tetragonal LaYNi2Se6 [P4/mmm] by PET-MAD-S 1.6 (machine-learned potential) => elastic constant C11 -183.2 GPa, elastic constant C12 384.6 GPa, elastic constant C13 63.13 GPa, elastic constant C33 109.2 GPa, elastic constant C44 -107.9 GPa
HfZr2TaO8 [P-4m2] by DFT-PBE (remark: doubtful: it includes the strain energy of another functional's geometry) => formation energy -3.2 eV per atom
AgInSe2 [I41/amd] by PET-MAD-S 1.6 (machine-learned potential) => volume 23 Å³ per atom [observed: AgInSe2 (I-42d): volume = 27.27 Å³/atom (diffraction)]
orthorhombic BaCaHf2O6 [Amm2] by DFT-PBEsol => lowest optical phonon at the zone centre (negative if imaginary) -90.43 cm⁻¹, mean electronic relative permittivity 4.542, long-wavelength refractive index (mean over directions) 2.131